Computed values

| Compound | Space group | System | Functional | Remark | Result | observed |
|---|---|---|---|---|---|---|
| MgAgAs-type LuAuSn | - | - | PBE | - | lattice constant a 6.660 angstrom; density 11.03 g/cm3; mean nearest-neighbour distance 2.884 angstrom | a = 6.565 Å (X-ray diffraction) |
| Au-Cu-Sn compound Au₅CuSn₆ | P3̄m1 | - | r2SCAN | - | lattice constant a 4.325 angstrom; unit-cell edge length c 16.44 angstrom; density 10.98 g/cm3; mean nearest-neighbour distance 2.765 angstrom; shortest bond length from Au to its first coordination sphere 2.583 angstrom; longest Au bond length in the first coordination shell 2.876 angstrom | - |
| Ga₄PAs₂Sb | Amm2 | uniaxial strain ∥ [010]: -2% | PBE | - | lattice constant a 4.110 angstrom; b lattice parameter 8.064 angstrom; unit-cell edge length c 11.71 angstrom; density 4.974 g/cm3; mean nearest-neighbour distance 2.452 angstrom; shortest bond length from Sb to its first coordination sphere 2.588 angstrom | - |
| gallium indium oxide GaInO₃ | C2/m | - | PBEsol | - | lattice constant a 11.23 angstrom; b lattice parameter 3.151 angstrom; unit-cell edge length c 6.757 angstrom; density 6.668 g/cm3; mean nearest-neighbour distance 1.972 angstrom; angle between the a and c axes of the conventional cell 104.3 deg | - |
| TaMoSe4 | P-6m2 | -1.2% uniaxial strain along [1-100] | PBE+D3(BJ) | - | lattice constant a 3.325 angstrom; unit-cell edge length c 12.68 angstrom; density 8.047 g/cm3; mean nearest-neighbour distance 2.551 angstrom; shortest bond length from Se to its first coordination sphere 2.531 angstrom; longest Se bond length in the first coordination shell 2.580 angstrom | - |
| titanium chromium nitride TiCrN₂ | P3̄m1 | -1% equibiaxial strain in (0001) | PBEsol | - | lattice constant a 2.926 angstrom; unit-cell edge length c 14.21 angstrom; density 6.050 g/cm3; mean nearest-neighbour distance 2.051 angstrom; shortest bond length from Ti to its first coordination sphere 2.076 angstrom; longest Ti bond length in the first coordination shell 2.091 angstrom | - |
| strontium scandium niobium oxide Sr₄ScNbO₈ | C2/m | - | PBE | - | lattice constant a 13.40 angstrom; b lattice parameter 4.047 angstrom; unit-cell edge length c 8.118 angstrom; density 4.879 g/cm3; mean nearest-neighbour distance 2.147 angstrom; angle between the a and c axes of the conventional cell 107.7 deg | - |
| MgZnSiO₄ | Imma | uniaxial strain ∥ [010]: +1.2% | r2SCAN | - | lattice constant a 5.683 angstrom; b lattice parameter 5.844 angstrom; unit-cell edge length c 8.060 angstrom; density 4.510 g/cm3; mean nearest-neighbour distance 1.779 angstrom; shortest bond length from Mg to its first coordination sphere 2.067 angstrom | - |
| BaMnO3 | P63cm | +0.5% uniaxial strain along [0001] | PBEsol | - | lattice constant a 9.830 angstrom; unit-cell edge length c 4.917 angstrom; density 5.819 g/cm3; mean nearest-neighbour distance 2.072 angstrom; shortest bond length from Ba to its first coordination sphere 2.773 angstrom; longest Ba bond length in the first coordination shell 2.873 angstrom | unstrained BaMnO3 (P63cm): a = 9.847, c = 4.808 Å (diffraction); unstrained BaMnO3 (β, hexagonal, P63/mmc): density 6.11 g/cm³ (X-ray density) |
| tantalum vanadium oxide TaVO₅ | Pmn2₁ | +3% equibiaxial strain in (100) | PBE | - | lattice constant a 3.672 angstrom; b lattice parameter 4.100 angstrom; unit-cell edge length c 12.85 angstrom; density 5.353 g/cm3; mean nearest-neighbour distance 1.781 angstrom; shortest bond length from Ta to its first coordination sphere 1.810 angstrom | - |
| B2NP | Cmm2 | at 4 GPa | r²SCAN+D3(BJ) | - | lattice constant a 2.807 angstrom; b lattice parameter 6.633 angstrom; unit-cell edge length c 4.992 angstrom; density 2.380 g/cm3; mean nearest-neighbour distance 1.549 angstrom; shortest bond length from B to its first coordination sphere 1.447 angstrom | - |
| tin oxide SnO | Pmn2₁ | uniaxial strain ∥ [001]: -2% | PBE+D3(BJ) | - | lattice constant a 3.357 angstrom; b lattice parameter 5.751 angstrom; density 6.044 g/cm3; mean nearest-neighbour distance 2.151 angstrom; shortest bond length from O to its first coordination sphere 2.151 angstrom; longest O bond length in the first coordination shell 2.167 angstrom | unstrained SnO (romarchite, P4/nmm): density 6.398 g/cm³ (X-ray density) |
| NaSb₂NbO₆ | P4mm | - | PBE+D3(BJ) | - | lattice constant a 3.850 angstrom; unit-cell edge length c 9.726 angstrom; density 5.246 g/cm3; mean nearest-neighbour distance 2.070 angstrom; longest Sb bond length in the first coordination shell 2.244 angstrom | - |
| Pt4S3Se5 | P3m1 | +1.2% biaxial strain in the (0001) plane | r²SCAN+D3(BJ) | - | lattice constant a 3.701 angstrom; unit-cell edge length c 20.32 angstrom; density 8.758 g/cm3; mean nearest-neighbour distance 2.473 angstrom; shortest bond length from Se to its first coordination sphere 2.496 angstrom; longest Se bond length in the first coordination shell 2.507 angstrom | - |
| magnesium zinc telluride MgZn₂Te₃ | Cm | uniaxial strain ∥ [100]: +2% | r2SCAN | - | lattice constant a 16.69 angstrom; b lattice parameter 4.376 angstrom; unit-cell edge length c 10.44 angstrom; density 4.876 g/cm3; mean nearest-neighbour distance 2.679 angstrom; shortest bond length from Mg to its first coordination sphere 2.751 angstrom | - |
| lead mercury tin telluride Pb₂HgSn₂Te₅ | P4mm | - | r2SCAN | doubtful: the k-mesh, or the interpolation on it, may be too coarse | lattice constant a 4.447 angstrom | - |
| yttrium scandium aluminum nitride YScAlN₃ | Imm2 | uniaxial strain ∥ [001]: +1.2% | PBEsol | - | lattice constant a 3.138 angstrom; b lattice parameter 4.611 angstrom; unit-cell edge length c 9.555 angstrom; density 4.872 g/cm3; mean nearest-neighbour distance 2.161 angstrom; shortest bond length from Y to its first coordination sphere 2.307 angstrom | - |
| Bi₃SbTe₆ | Pm | uniaxial strain ∥ [100]: -2.4% | r²SCAN+D3(BJ) | - | lattice constant a 7.384 angstrom; b lattice parameter 4.392 angstrom; unit-cell edge length c 10.79 angstrom; density 7.353 g/cm3; mean nearest-neighbour distance 3.048 angstrom; shortest bond length from Sb to its first coordination sphere 2.941 angstrom | - |
| FeB-type YNi | Pnma | -1.6% biaxial strain in the (001) plane | PBEsol | - | lattice constant a 6.921 angstrom; b lattice parameter 4.009 angstrom; unit-cell edge length c 5.503 angstrom; density 6.421 g/cm3; mean nearest-neighbour distance 2.642 angstrom; shortest bond length from Y to its first coordination sphere 2.807 angstrom | YNi (Pnma): a = 7.156, b = 4.124, c = 5.515 Å (diffraction, on the paper's own axes) |
| tantalum titanium vanadium silicide TaTi₂VSi₄ | Pmm2 | - | PBEsol | - | lattice constant a 3.474 angstrom; b lattice parameter 7.522 angstrom; unit-cell edge length c 4.355 angstrom; density 6.420 g/cm3; mean nearest-neighbour distance 2.551 angstrom | - |
| 2H-PbI₂ | - | -1.2% equibiaxial strain in (0001) | PBE+D3(BJ) | - | lattice constant a 4.504 angstrom; unit-cell edge length c 7.056 angstrom; density 6.176 g/cm3; mean nearest-neighbour distance 3.232 angstrom; shortest bond length from I to its first coordination sphere 3.232 angstrom; longest I bond length in the first coordination shell 3.232 angstrom | unstrained PbI2 (P-3m1): a = 4.54 Å; unstrained PbI2 (hexagonal (brucite type), P-3m1): density 6.16 g/cm³ |
| rutile-type CaCl₂ | - | under an applied pressure of 3 GPa | r2SCAN | - | lattice constant a 6.243 angstrom; unit-cell edge length c 4.091 angstrom; density 2.312 g/cm3; mean nearest-neighbour distance 2.665 angstrom; shortest bond length from Cl to its first coordination sphere 2.665 angstrom; longest Cl bond length in the first coordination shell 2.691 angstrom | CaCl2 (Pnnm) at ambient pressure: density 2.15 g/cm³ (given as specific gravity) |
| Cs2AuSbCl6 | P4/mmm | at 3 GPa | PBEsol | - | lattice constant a 5.130 angstrom; unit-cell edge length c 10.49 angstrom; density 4.796 g/cm3; mean nearest-neighbour distance 2.748 angstrom; shortest bond length from Cl to its first coordination sphere 2.565 angstrom; longest Cl bond length in the first coordination shell 2.666 angstrom | - |
| Ru-Pt compound Ru₂Pt | Immm | - | PBE | - | lattice constant a 2.725 angstrom; b lattice parameter 3.826 angstrom; unit-cell edge length c 8.266 angstrom; density 15.31 g/cm3; mean nearest-neighbour distance 2.663 angstrom | - |
| V-W compound VW₂ | Fmmm | +1.6% equibiaxial strain in (001) | PBEsol | - | lattice constant a 3.149 angstrom; b lattice parameter 4.500 angstrom; unit-cell edge length c 12.80 angstrom; density 15.33 g/cm3; mean nearest-neighbour distance 2.620 angstrom; shortest bond length from W to its first coordination sphere 2.620 angstrom | - |
| Hf3ZrTi2N6 | P-1 | -1.6% biaxial strain in the (001) plane | r2SCAN | - | lattice constant a 3.102 angstrom; b lattice parameter 5.358 angstrom; unit-cell edge length c 8.396 angstrom; density 10.31 g/cm3; mean nearest-neighbour distance 2.189 angstrom; shortest bond length from N to its first coordination sphere 2.166 angstrom | - |
| beta-CuAlO₂ | - | - | PBEsol | - | lattice constant a 5.210 angstrom; b lattice parameter 6.326 angstrom; unit-cell edge length c 5.296 angstrom; density 4.662 g/cm3; mean nearest-neighbour distance 1.821 angstrom; shortest bond length from Al to its first coordination sphere 1.770 angstrom | CuAlO2 (delafossite, R-3m): density 5.06 g/cm³ |
| RbNaH₂O₂ | Pm | +1% equibiaxial strain in (001) | PBE | - | lattice constant a 4.339 angstrom; b lattice parameter 4.171 angstrom; unit-cell edge length c 6.131 angstrom; density 2.242 g/cm3; mean nearest-neighbour distance 1.507 angstrom; shortest bond length from Rb to its first coordination sphere 2.977 angstrom | - |
| hafnium tungsten oxide HfWO₅ | Pmn2₁ | under an applied pressure of 2.5 GPa | PBE | - | lattice constant a 3.843 angstrom; b lattice parameter 3.924 angstrom; unit-cell edge length c 13.28 angstrom; density 7.333 g/cm3; mean nearest-neighbour distance 1.898 angstrom | - |
| WMo3S8 | Cm | - | PBE+D3(BJ) | - | lattice constant a 12.13 angstrom; b lattice parameter 3.153 angstrom; unit-cell edge length c 10.93 angstrom; density 5.852 g/cm3; mean nearest-neighbour distance 2.399 angstrom; angle between the a and c axes of the conventional cell 98.64 deg | - |
| Nb4VC2N3 | P-6m2 | - | PBEsol | - | lattice constant a 2.937 angstrom; unit-cell edge length c 14.00 angstrom; density 7.757 g/cm3; mean nearest-neighbour distance 2.180 angstrom; shortest bond length from C to its first coordination sphere 2.135 angstrom; longest C bond length in the first coordination shell 2.204 angstrom | - |
| ZrTi7N4 | Amm2 | - | PBE | - | lattice constant a 6.144 angstrom; b lattice parameter 7.013 angstrom; unit-cell edge length c 7.181 angstrom; density 5.177 g/cm3; mean nearest-neighbour distance 2.079 angstrom; shortest bond length from Ti to its first coordination sphere 2.050 angstrom | - |